Simulation summary

formula & symmetry & system & method & theoretical smallest direct gap [eV] & measured \\
\hline
KSn₂Cl₅ & I4/mcm & 4 GPa & HSE06 hybrid DFT & 3.793 & - \\
AlP (aluminum monophosphide) & P6₃/mmc & - & LDA+SOC & 1.000 & AlP (F-43m): smallest direct gap 3.62 eV (experimental value from Madelung's handbook) \\